{"compound": "antifluorite Li2Te", "space_group": "Fm-3m", "system": "(111) surface, 7.4 Å film", "method": "HSE06@PBE", "calculated minimum direct band gap [eV]": 3.799}
{"compound": "MoAsP", "space_group": "Cm", "method": "PET-MAD-S 1.6 (machine-learned potential)", "formation energy per atom [eV per atom]": -0.39}
{"compound": "Li2AgSn(110) slab", "space_group": "Fm-3m", "system": "8.9 Å film", "method": "rSCAN", "remark": "doubtful", "electronic density of states near the Fermi level (within about 0.2 eV) [states/eV per atom]": 0.325}
{"compound": "rutile MgF2", "space_group": "P42/mnm", "system": "Ag substituting for Mg, under -2.4% of biaxial strain in the (001) plane, 1 in 8", "method": "PET-OMat-S (machine-learned potential)", "substitution energy E_sub [eV]": 7.84}
{"compound": "monoclinic NaOH", "space_group": "P21/m", "system": "(010) surface, 10.1 Å film", "method": "r²SCAN+D4", "conduction band minimum below the vacuum level [eV]": 1.10}
{"compound": "Sn2SiGeSe8", "space_group": "P-1", "method": "MACE-MPA-0 (machine-learned potential)", "θ_D^el [K]": 198.3}
{"compound": "CdHgSe2", "space_group": "P3m1", "system": "Ga_Cd, 1 in 9", "method": "DFT-PBE", "remark": "doubtful: it includes the strain energy of another functional's geometry", "substitution energy E_sub [eV]": 0.51}
{"compound": "Na2BaMgP2O8", "space_group": "P-3", "method": "DFT-PBE", "lattice constant a [angstrom]": 5.352, "c-axis lattice parameter [angstrom]": 7.069, "theoretical density [g/cm3]": 3.764, "nearest-neighbor distance averaged over all atoms [angstrom]": 1.805, "average nearest-neighbor distance around P (CN = 4) [angstrom]": 1.556, "experiment": "a = 5.304, c = 6.992 Å (diffraction)"}